| Compound | Space group | Case | Functional | Remark | Result | lab value |
|---|---|---|---|---|---|---|
| MoTe2 | - | sheet | r²SCAN | - | electron affinity χ 3.95 eV | - |
| BiSb3Te6 | Cm | +2.4% biaxial strain in the (100) plane, other dimensions held | PBE+D3(BJ) | - | average nearest-neighbor distance 3.064 Å; shortest Bi–X distance (X in the first shell) 3.101 Å; longest Bi–neighbour distance in the first coordination sphere 3.237 Å | - |
| Co3NiSi4 | R3 | -2% biaxial strain in the (11-20) plane | PBEsol | - | atomic volume 10.4 A^3/atom | - |
| Ta3AlC2 | P63/mmc | - | r²SCAN | - | atomic volume 13.2 A^3/atom | volume 13.32 Å³/atom (293 K, diffraction) |
| ScWC2 | P63/mmc | - | BLYP | - | atomic volume 11.6 A^3/atom | - |
| Zn2HfGeO6 | R3 | - | PBE | - | directionally averaged hole effective mass (harmonic mean) 3.425 m_0 | - |
| TiTaNbCo9 | P4mm | (001)-plane biaxial strain: +2.4% | PBEsol | - | atomic volume 11.6 A^3/atom | - |
| Fe2Co2PdNi3 | Pmm2 | - | PET-OMat-S (machine-learned potential) | - | atomic volume 11.6 A^3/atom | - |
| SnWO5 | Pmn21 | - | LDA | - | E_form -2.14 eV per atom | - |
| Fe3GaB | Pm-3m | - | PBEsol | - | atomic volume 10.8 A^3/atom | - |
| Cr2TeO6 | P42/mnm | (001)-plane biaxial strain: +0.75% | PBE | not the ground state | a-axis length 4.630 Å; c lattice constant 9.113 Å; density 5.570 g/cc; average nearest-neighbor distance 1.972 Å; shortest Te–X distance (X in the first shell) 1.966 Å; longest Te–neighbour distance in the first coordination sphere 1.991 Å | unstrained Cr2TeO6 (P42/mnm): a = 4.545, c = 8.995 Å (4 K, neutron powder diffraction) |
| MnFePtPd5 | Pmmm | - | PBEsol | - | atomic volume 14.2 A^3/atom | - |
| rock-salt ZrN | Fm-3m | - | rev-vdW-DF2 | - | atomic volume 12.1 A^3/atom | volume 11.99 Å³/atom (diffraction) |
| Cu | - | - | PBEsol | - | average DOS within approximately ±0.2 eV of the Fermi level 0.310 states/eV per atom; average vF 10.70 10⁵ m/s | - |
| GaBAsBi | R3m | - | r²SCAN+rVV10 | - | atomic volume 20.8 A^3/atom | - |
| Ti2CN | P4/mmm | (100) biaxial strain, ε∥ = +1.5%, ε⊥ = 0 | PET-OMat-S (machine-learned potential) | - | energy difference ΔE with respect to the unstrained lattice 8.148 meV/atom; mean in-plane stress (negative in compression) 8.627 GPa | - |
| Ga4Sb3P | P-43m | lattice parameters set to In4Sb3P values | PBE | - | average nearest-neighbor distance 2.730 Å; average distance from the Ga site to its 4 nearest neighbors 2.802 Å | - |
| SrAs2O6 | P-31m | at p = 2 GPa | PBE0@PBE | - | calculated bandgap energy 6.48 eV | - |
| LaBiAl2O6 | P42/mcm | uniaxial strain ∥ [100]: +0.5% | PET-OMat-S+D3(BJ) (machine-learned potential) | - | atomic volume 10.9 A^3/atom | - |
| TiWO4 | I-4m2 | (001)-plane biaxial strain: -1.5% | PET-MAD-S 1.6 (machine-learned potential) | - | energy difference ΔE with respect to the unstrained lattice 10.34 meV/atom; mean in-plane stress (negative in compression) -10.33 GPa | - |
| CuAl2-type Cr2B | - | - | revTPSS | - | average DOS within approximately ±0.2 eV of the Fermi level 0.837 states/eV per atom | - |
| CuAu-type InGaAs2 | - | - | r²SCANh | - | calculated bandgap energy 0.50 eV | Ga0.5In0.5As (alloy, F-43m): band gap 0.72 eV (polycrystal, 300 K, direct, n = 5e16 to 2.5e18 cm-3, photoconductivity) |
| PbSnSb2 | R3m | - | PET-OMAD-S+D3(BJ) (machine-learned potential) | without LO-TO splitting | highest-frequency Γ mode without LO–TO splitting 193 cm⁻¹ | - |
| ZrSnGe2O8 | P2/m | - | PBEsol | - | calculated Eg (direct) 1.251 eV | - |
| PdInSn2 | P-3m1 | (10-10)-plane biaxial strain: +1.2% | PBEsol | - | calculated bandgap energy 0.00 eV | - |
| InTaN2F2 | P-4m2 | - | PBE | without LO-TO splitting | highest-frequency Γ mode without LO–TO splitting 578 cm⁻¹ | - |
| ZrMo2N3 | P6322 | (11-20)-plane biaxial strain: -1.2% | PET-OMat-S (machine-learned potential) | - | energy difference ΔE with respect to the unstrained lattice 5.058 meV/atom; mean in-plane stress (negative in compression) -6.339 GPa | - |
| SnSi4Ge5 | Cm | uniaxial strain ∥ [001]: +1.6% | PBEsol | - | energy difference ΔE with respect to the unstrained lattice 2.547 meV/atom; applied uniaxial stress (σ > 0 for tension) 2.292 GPa | - |
| C11b Cr2Al | I4/mmm | - | PBE | - | average DOS within approximately ±0.2 eV of the Fermi level 0.880 states/eV per atom; average vF 2.629 10⁵ m/s | - |
| Ge3Si7 | Cm | -2.4% uniaxial strain along [010] | SevenNet-l3i5 (machine-learned potential) | - | atomic volume 21.1 A^3/atom | - |
| diamond-cubic Ge | Fd-3m | - | SevenNet-l3i5 (machine-learned potential) | - | atomic volume 23.8 A^3/atom | volume 22.64 Å³/atom (298 K, diffraction) |
| Zn2SSe | Cm | sheared by +1.8% between the [001] and [010] axes | PBEsol | - | average nearest-neighbor distance 2.353 Å; shortest Zn–X distance (X in the first shell) 2.319 Å; longest Zn–neighbour distance in the first coordination sphere 2.441 Å | - |